DFT results

Within GW (G0W0@HSE06), RbScO2 in I-42d, no. 122 is found to have a calculated direct gap Eg,dir of 5.712 eV.
ScPbIO6 in P312 was studied in mBJ, where its me* equals 0.96 mₑ.
Within r2SCAN meta-GGA, ordered Sn0.5Si0.5HfO4 in P2/m, no. 10 is found to have a me* of 0.48 mₑ.
Within DFT (PBEsol), Ga2AlP2Sb in I-4m2, no. 119 (remark: without LO-TO splitting) is found to have a maximum zone-center phonon frequency (no LO-TO splitting) of 412 cm-1.
Ta5Rh in P4/mmm, no. 123 (+2% equibiaxial strain in (001)) was studied in r2SCAN meta-GGA (remark: without LO-TO splitting), where its maximum zone-center phonon frequency (no LO-TO splitting) equals 186 cm-1.
Ca3SSe2 in P-3m1 (at 2 GPa) was studied in MS2, where its calculated band gap Eg equals 2.46 eV.
CrCo2 in Immm, no. 71 was studied in DFT (PBEsol), where its polycrystalline longitudinal elastic wave velocity vl equals 7.132 km s⁻¹, its isotropic aggregate VS equals 3.973 km s⁻¹ and its ΘD (elastic) equals 604.9 K.
Within r2SCAN meta-GGA, MgHg2ZnSe4 in R3m (remark: without LO-TO splitting) is found to have a maximum zone-center phonon frequency (no LO-TO splitting) of 298 cm-1.
Within vdW-DF3-opt2, ordered Cs0.5Rb0.5HI2 in I422, no. 97 is found to have a mean atomic volume of 38.5 Å³ per atom.
Fr2Ag3Cl5 in C2/m, no. 12 was studied in DD-r²SCANH, where its calculated direct gap Eg,dir equals 5.344 eV.
Sc6GaN7 in R-3 was studied in r2SCAN meta-GGA, where its ρ equals 4.662 g/cm3, its average nearest-neighbor distance equals 2.221 angstrom, its lattice constant a equals 8.354 angstrom, its cell length c equals 7.736 angstrom and its average of the 6 shortest interatomic distances from the Ga site equals 2.220 angstrom.
Sc6CuP2 in P-62m, no. 189 was studied in HSE06 hybrid DFT, where its density of states N(E) averaged over approximately EF ± 0.2 eV equals 0.439 states/eV per atom, its spin polarisation in the vicinity of the Fermi level equals 55.84 %, its arithmetic mean of the Voigt and Reuss shear moduli equals 54.05 GPa, its Hill-averaged Young's modulus equals 134.5 GPa, its C11 equals 165.8 GPa and its C12 equals 54.57 GPa.
Within DFT (PBEsol), ordered Mg0.25Hg0.75Te in Amm2, no. 38 is found to have a lowest q = 0 optical phonon frequency ν_opt (minus sign if imaginary) of 16.97 cm-1.
Within DFT (PBEsol), CaIrGaMg in R3m, no. 160 is found to have a heat of formation of -0.32 eV atom⁻¹.
Sn2Ge4SiC in Fmm2, no. 42 (+1.6% strain applied along the [001] axis) was studied in r2SCAN meta-GGA, where its lowest q = 0 optical phonon frequency ν_opt (minus sign if imaginary) equals 83.60 cm-1.
rhombohedral bismuth ferrite in R3c, no. 161 (-2% equibiaxial strain in (10-10)) was studied in DFT (PBEsol), where its magnetization M equals 0.00 μ_B/atom. In experiments on BiFeO3 (perovskite), the saturation moment per atom is 0.01 μB (in a saturating field, 5 K, weak ferromagnetism of canted antiferromagnet, epitaxial film, SQUID magnetometry).
Within PET-OMAD-S+D3(BJ) (machine-learned potential), rhombohedral bismuth telluride in R-3m, no. 166 (P = 4.5 GPa) is found to have a direction-averaged lattice contribution to the thermal conductivity at 300 K of 5.351 W/m-K, a κL perpendicular to c at 300 K of 4.679 W/m-K, a phonon thermal conductivity along the c-axis at 300 K of 6.696 W/m-K and a κl,avg (300 K, no isotope scattering) of 5.408 W/m-K. In experiments on Bi2Te3 (R-3m) at ambient pressure, the thermal conductivity is 1.01 W/(m K) (single crystal, along c, lattice part). In experiments on Bi2Te3 (rhombohedral, R-3m) at ambient pressure, the thermal conductivity is 1.5 W/(m K) (in the basal plane, approximate value). In experiments on Bi2Te3 (tetradymite, R-3m) at ambient pressure, the thermal conductivity is 3 W/(m K) (300 K).
Within DFT (PBEsol), Cu3SbS4 in P-43m, no. 215 is found to have a heat of formation of -0.27 eV atom⁻¹. In the lab, Cu3SbS4 (I-42m) shows a formation enthalpy of -248 kJ/mol (powder, 298 K, EMF).
Within DFT (PBEsol), Hf2SnPbO8 in C2, no. 5 (remark: doubtful) is found to have a reciprocal of the direction-averaged inverse hole effective mass of 3.079 mₑ.
Within DFT (PBEsol), NaCaMgInBr6 in R3, no. 146 (remark: without LO-TO splitting) is found to have a maximum zone-center phonon frequency (no LO-TO splitting) of 223 cm-1.
Within r2SCAN meta-GGA, LaSc2Ga3 in P4/mmm (+0.8% biaxial strain in the (001) plane) is found to have a lowest q = 0 optical phonon frequency ν_opt (minus sign if imaginary) of 75.05 cm-1.
Within DFT (PBEsol), Y2C3N6 in C2/m is found to have an orientationally averaged refractive index in the long-wavelength limit of 2.158.
Within MACE-MPA-0 (machine-learned potential), α-silver gallium oxide in R-3m, no. 166 is found to have a heat of formation of -1.37 eV atom⁻¹.
Ca2PdAu in Fm-3m was studied in OFR2, where its calculated band gap Eg equals 0.00 eV.